Simulation summary

wurtzite MgSe [P63mc], -4.5% biaxial strain in the (10-10) plane, other dimensions held
functional: HSE06
calculated direct band gap: 3.935 eV
E_strain: 38.72 meV/atom
mean biaxial stress (tension positive): -5.654 GPa
experimental value: unstrained MgSe (zinc blende, F-43m): band gap = 4.05 eV (300 K)

OsNb11 [Immm, No. 71], at 12 GPa
functional: PBEsol
remark: without LO-TO splitting
highest phonon wavenumber at q = 0 (without LO–TO splitting): 263 cm-1

ferroelectric orthorhombic HfO2, -1.5% uniaxial strain along [001]
functional: r²SCAN0
calculated direct band gap: 7.480 eV
experimental value: unstrained HfO2 (phase not stated): smallest direct gap = 5.9 eV

RuRh3Al4 [P4/mmm]
functional: r²SCAN
unit-cell edge length a: 2.981 Å
unit cell dimension c: 11.89 Å
mass density: 8.141 g/cm³
mean distance to the closest neighbouring atom: 2.557 Å

Zn3Al2Te6 [R3]
functional: PBEsol
bulk modulus: 36 GPa

TiSi4C5 [I-4m2, No. 119]
functional: PET-MAD-S 1.6+D3(BJ) (machine-learned potential)
enthalpy of formation: -0.30 eV atom⁻¹

Al4NPAs2 [P-42m], +1% biaxial strain in the (001) plane
functional: r²SCAN
average volume per atom: 18.6 Å^3/atom

MoKCs2Br6 [Fm-3m, No. 225]
functional: MACE-MPA-0 (machine-learned potential)
remark: without LO-TO splitting
highest phonon wavenumber at q = 0 (without LO–TO splitting): 222 cm-1

Ta3Cr5 [P4/mmm]
functional: PBEsol
enthalpy of formation: 0.01 eV atom⁻¹

Ga2AlNP2 [I-4m2], -2.4% biaxial strain in the (001) plane
functional: PBEsol+D3(BJ)
calculated direct band gap: 0.432 eV

Lu2SbTe [P4/mmm, No. 123]
functional: WC
average volume per atom: 26.8 Å^3/atom

K3RbMgAs2 [R3m]
functional: SevenNet-0 (machine-learned potential)
softest optical mode frequency at q = 0 (negative if unstable): 36.17 cm-1

AlGa2BN4 [R3m, No. 160]
functional: r²SCAN0+SOC
average volume per atom: 9.6 Å^3/atom

BaZnO2 [Cmcm], at 5 GPa
functional: PBEsol+D3
average volume per atom: 14.4 Å^3/atom
experimental value: BaZnO2 (P3121) at ambient pressure: volume = 17.00 Å³/atom (diffraction)

ordered Mg0.2Cd0.8Se0.6S0.4 [C2, No. 5]
functional: PET-OMAD-S+D3(BJ) (machine-learned potential)
Voigt–Reuss–Hill shear modulus: 13.89 GPa
Hill-averaged Young's modulus: 38.57 GPa
maximum phonon frequency at Γ (simulation cell): 357.4 cm-1
mixing energy relative to MgCd4S5 and MgCd4Se5 in the I-4 structure: -0.59 meV/atom
Voigt-Reuss-Hill Poisson ratio ν_VRH: 0.389
polycrystalline longitudinal sound velocity: 3.884 km/s

ordered Mg0.2Zn0.8Te0.4Se0.6 [Cm, No. 8]
functional: PBEsol
average electron effective mass: 0.11 m_e